First-principles data

- IrCo3Si4 in Pm, monoclinic: MACE-MPA-0 (machine-learned potential) Voigt–Reuss–Hill shear modulus 80.32 GPa, VRH-averaged elastic modulus E 209.0 GPa
- VAlN in P4/nmm, tetragonal: PET-MAD-S 1.6 (machine-learned potential) Voigt–Reuss–Hill shear modulus 59.69 GPa, VRH-averaged elastic modulus E 160.3 GPa, elastic constant C11 329.8 GPa, elastic constant C12 164.0 GPa, elastic constant C13 99.97 GPa, elastic constant C33 207.9 GPa
- Lu2ScNb in Pmm2, orthorhombic: PET-OMat-S (machine-learned potential) Voigt–Reuss–Hill shear modulus 34.29 GPa, VRH-averaged elastic modulus E 87.31 GPa, Poisson's ratio from the Hill-averaged bulk and shear moduli 0.273, longitudinal acoustic velocity (polycrystalline average) 3.647 km/s, v_t (polycrystal) 2.037 km/s, elastic-constant Debye temperature T_D 232.4 K
- YGa2N3 in P-3m1, trigonal: PET-MAD-S 1.6 (machine-learned potential) Voigt–Reuss–Hill shear modulus 95.20 GPa, VRH-averaged elastic modulus E 248.0 GPa, elastic constant C11 381.1 GPa, elastic constant C12 156.6 GPa, elastic constant C13 94.10 GPa, elastic constant C33 433.4 GPa
- NiCoB2 in P21/m: SevenNet-l3i5 (machine-learned potential) Voigt–Reuss–Hill shear modulus 87.36 GPa, VRH-averaged elastic modulus E 238.6 GPa, Poisson's ratio from the Hill-averaged bulk and shear moduli 0.366, longitudinal acoustic velocity (polycrystalline average) 7.533 km/s, v_t (polycrystal) 3.466 km/s, elastic-constant Debye temperature T_D 582.5 K
- Zn4ZrP2Sb2 in P4/mmm: MACE-MPA-0 (machine-learned potential) Voigt–Reuss–Hill shear modulus 24.78 GPa, VRH-averaged elastic modulus E 66.66 GPa, elastic constant C11 99.27 GPa, elastic constant C12 51.01 GPa, elastic constant C13 55.22 GPa, elastic constant C33 130.3 GPa
- TaZnB4 in Pmmm: MACE-MPA-0 (machine-learned potential) (remark: doubtful: it relaxed to a cell whose proportions differ from the given one's by over 8%) Voigt–Reuss–Hill shear modulus 97.22 GPa, VRH-averaged elastic modulus E 257.9 GPa
- In2Ga3P4As in Imm2: PET-OMat-S+D3(BJ) (machine-learned potential) Voigt–Reuss–Hill shear modulus 37.75 GPa, VRH-averaged elastic modulus E 96.09 GPa
- cadmoselite (CdSe): PET-OMAD-S+D3(BJ) (machine-learned potential) Voigt–Reuss–Hill shear modulus 13.06 GPa, VRH-averaged elastic modulus E 36.35 GPa, elastic constant C11 73.38 GPa, elastic constant C12 50.26 GPa, elastic constant C13 42.57 GPa, elastic constant C33 87.04 GPa [measured: shear modulus 15.3 GPa, Young's modulus 42.17 GPa (polycrystal, 295 K, from pulse-echo speeds of sound), C11 74.1 GPa, C12 45.16 GPa (hexagonal, single crystal, 298 K), C13 39.26 GPa (wurtzite, single crystal, 298 K, adiabatic), C33 83.6 GPa (hexagonal, single crystal, constant electric field)]
- Ta4InTe4Se4 in F-43m: PET-MAD-S 1.6 (machine-learned potential) Voigt–Reuss–Hill shear modulus 14.18 GPa, VRH-averaged elastic modulus E 39.05 GPa, elastic constant C11 66.25 GPa, elastic constant C12 46.38 GPa, elastic constant C44 17.99 GPa, Poisson's ratio from the Hill-averaged bulk and shear moduli 0.377
- BSb in P-6m2, hexagonal: rev-vdW-DF2 Voigt–Reuss–Hill shear modulus 29.17 GPa, VRH-averaged elastic modulus E 72.87 GPa, elastic constant C11 250.1 GPa, elastic constant C12 84.09 GPa, elastic constant C13 0.50 GPa, elastic constant C33 22.23 GPa
- Ga3PAs2 in I-4m2, tetragonal: GFN1-xTB (tight binding) Voigt–Reuss–Hill shear modulus 31.87 GPa, VRH-averaged elastic modulus E 81.33 GPa, elastic constant C11 108.5 GPa, elastic constant C12 27.84 GPa, elastic constant C13 45.30 GPa, elastic constant C33 90.10 GPa
- GaAl3Se6 in R-3: SevenNet-l3i5 (machine-learned potential) Voigt–Reuss–Hill shear modulus 21.95 GPa, VRH-averaged elastic modulus E 57.64 GPa, elastic constant C11 106.3 GPa, elastic constant C12 48.88 GPa, elastic constant C13 25.00 GPa, elastic constant C33 70.70 GPa
- zincblende SiGe in F-43m, cubic: SCAN Voigt–Reuss–Hill shear modulus 63.20 GPa, VRH-averaged elastic modulus E 152.1 GPa, elastic constant C11 148.0 GPa, elastic constant C12 54.06 GPa, elastic constant C44 77.09 GPa
- In2GaAsSb2 in P3m1, trigonal: PBE Voigt–Reuss–Hill shear modulus 23.21 GPa, VRH-averaged elastic modulus E 58.84 GPa, elastic constant C11 75.99 GPa, elastic constant C12 27.23 GPa, elastic constant C13 22.23 GPa, elastic constant C33 84.90 GPa
- GaBN2 in P3m1, trigonal: MACE-MPA-0 (machine-learned potential) Voigt–Reuss–Hill shear modulus 79.29 GPa, VRH-averaged elastic modulus E 209.7 GPa, elastic constant C11 290.4 GPa, elastic constant C12 169.3 GPa, elastic constant C13 95.11 GPa, elastic constant C33 482.2 GPa